DFT results

Q: What does r2SCAN meta-GGA give for Pd₃Ga₂B (palladium gallium boride) (space group Pmm2, No. 25)?
A: The calculated VBM–CBM gap is 0.0 eV.

Q: What does Hartree-Fock give for AgCd₂AlTe₄ (silver cadmium aluminum telluride) (space group I4̄2m, No. 121) (at 3 gigapascals)?
A: The calculated VBM–CBM gap is 7.8 eV.

Q: What does optB86b-vdW give for TiVRu₂Si₄ (titanium vanadium ruthenium silicide) (space group P4/mmm, No. 123) (with the lattice vectors of TiVNi₂Si₄)?
A: The calculated VBM–CBM gap is 0.0 eV.

Q: What does HSE06 hybrid DFT give for Zn2SnGeN4 (space group I-4) (-0.5% uniaxial strain along [001])?
A: The calculated VBM–CBM gap is 2.0 eV.

Q: What does HSE06 hybrid DFT give for Ga2AlSb3 (space group I-4m2) (+3.6% uniaxial strain along [100])?
A: The calculated VBM–CBM gap is 0.8 eV.

Task: estimate the HSE06 hybrid DFT result for HfZrS2Se2 (space group C2/m) (on the lattice of HfVS2Se2) (remark: doubtful).
Answer: calculated VBM–CBM gap 0.2 eV

Q: What does r²SCAN+SOC give for BaPdCuGa intermetallic (space group R3m, No. 160) (+3% (0001) biaxial strain)?
A: The calculated VBM–CBM gap is 0.0 eV.

Q: What does HSE06 hybrid DFT give for Ti₄TaRu₃Al₂ intermetallic (space group P4mm, No. 99)?
A: The calculated VBM–CBM gap is 0.0 eV.

Q: What does DFT-LDA give for TiSnS₄ (titanium tin sulfide) (space group I4̄, No. 82) (with the lattice vectors of HfSnS₄) (remark: doubtful: it relaxed to a cell whose proportions differ from the given one's by over 8%)?
A: The calculated VBM–CBM gap is 0.8 eV.

Q: What does WC give for chalcopyrite InCuS₂ (space group I4̄2d, No. 122) (-3% (100) biaxial strain)?
A: The calculated VBM–CBM gap is 0.0 eV.
Measurements on unstrained InCuS2 (I-42d) find a band gap of 1.5 eV (optical absorption and thermoreflectance).

Task: estimate the HSE06 hybrid DFT result for YPd₂Al₃ intermetallic (space group P6/mmm, No. 191) (+1.5% (101̄0) biaxial strain).
Answer: calculated VBM–CBM gap 0.0 eV

Q: What does r²SCAN+SOC give for Al₂In₂P₃Sb (space group R3m, No. 160) (+2% (112̄0) biaxial strain)?
A: The calculated VBM–CBM gap is 0.4 eV.

Q: What does HSEsol give for SnGe (tin germanide) (space group Pmna, No. 53) (uniaxial strain ε = +2% along [010])?
A: The calculated VBM–CBM gap is 0.0 eV.

Task: estimate the HSE06 hybrid DFT result for Au₄Ca₄AsP₃ (space group Fmm2, No. 42).
Answer: calculated VBM–CBM gap 0.0 eV

Task: estimate the r²SCAN50 result for TiLiNO (space group P6̄m2, No. 187) (with the lattice vectors of LiHfNO).
Answer: calculated VBM–CBM gap 4.2 eV

Q: What does HSEsol+SOC give for Pb2MgSSe2 (space group Imm2)?
A: The calculated VBM–CBM gap is 0.4 eV.